Computed values

NaGaAsH (#186) by r²SCAN (remark: without LO-TO splitting) → highest phonon wavenumber at q = 0 (without LO–TO splitting) 1700 cm⁻¹
C8H22N2O20 (#2) by rev-vdW-DF2 (remark: doubtful) → electron effective mass 6.71 m_0
C4Br2F6Te (#15) by r2SCAN+rVV10 (remark: doubtful) → electron effective mass 3.49 m_0
bismuth(III) bromide (BiBr3) (#14), -1% uniaxial strain parallel to [010] by rev-vdW-DF2 → electron effective mass 0.59 m_0
Ti2CrN3 (I4/mmm), -0.75% biaxial strain in the (001) plane by GGA-PBEsol → net magnetization 0.32 μB/atom
Nb2Ru5 (#166) by PET-OMAD-S (machine-learned potential) → lowest zone-center optical phonon frequency (negative if imaginary) 30.94 cm⁻¹
Y6MoO12 (R-3) by HSE → formation energy per atom -3.40 eV per atom
GaAlPSb (#156), +1.12% shear deformation between [0001] and [11-20] by GGA-PBEsol → computed band-gap energy 0.00 eV
YSc2Ga2N5 (R3m) by LAK → formation energy per atom -1.20 eV per atom
Sc8AsPS4 (#38) by MACE-MPA-0 (machine-learned potential) → formation energy per atom -1.52 eV per atom
carbon ditelluride (CTe2) (#60), biaxial ε_∥ = -2.4%, (001) plane by rVV10 → energy relative to the unstrained structure 2.330 meV/atom, direction-averaged in-plane stress σ_ip (positive for tension) -0.477 GPa
Cd7S5SeTe (R3m) by r²SCAN → unit cell dimension a 3.937 angstrom, lattice parameter c 68.11 angstrom, density 6.287 g/cm3, mean nearest-neighbour (NN) spacing 2.764 angstrom
silver(I) dicyanamide (AgC2N3) (#62) by r²SCAN → V/N 14.6 Å3/atom [experiment: volume = 14.53 Å³/atom (diffraction)]
LaAgPb2Al (#119) by HSE (remark: doubtful: it includes the strain energy of another functional's geometry) → formation energy per atom -0.25 eV per atom
LaRuPbSi (#11), +2% uniaxial strain parallel to [010] by r²SCAN → D(E) averaged from about 0.2 eV below to about 0.2 eV above E_F 0.370 states/eV per atom, energy relative to the unstrained structure 3.303 meV/atom, σ_uniaxial (tensile > 0) 2.434 GPa
SrRh2SiGe (#8) by r²SCAN → formation energy per atom -0.92 eV per atom
MnPd2Pt9 (#123) by MACE-MPA-0 (machine-learned potential) → V/N 15.4 Å3/atom
TaPtSi (#63) by r²SCAN → density 14.66 g/cm3, mean nearest-neighbour (NN) spacing 2.517 angstrom, unit cell dimension a 3.781 angstrom, length of lattice vector b 9.228 angstrom, lattice parameter c 5.246 angstrom, minimum nearest-neighbour distance for Pt 2.482 angstrom
SnReF6 (#148) by r²SCAN → computed band-gap energy 2.29 eV
Fe8Si (#139), spin-restricted by HSE → V/N 10.0 Å3/atom
PdCuAsSeS (#36) by r²SCAN → D(E) averaged from about 0.2 eV below to about 0.2 eV above E_F 0.323 states/eV per atom
HfZrO4 (I41/a), +1% biaxial strain in the (001) plane by GGA-PBEsol (remark: doubtful) → smallest first-neighbour distance of hafnium 2.065 angstrom, d_max from Hf to its first coordination shell 2.065 angstrom
moncheite (platinum ditelluride) by revTPSS → D(E) averaged from about 0.2 eV below to about 0.2 eV above E_F 0.424 states/eV per atom, Fermi-surface average of v_F 5.302 10⁵ m/s
AlPO4 (Cmcm) by HSE → computed minimum direct band gap 7.418 eV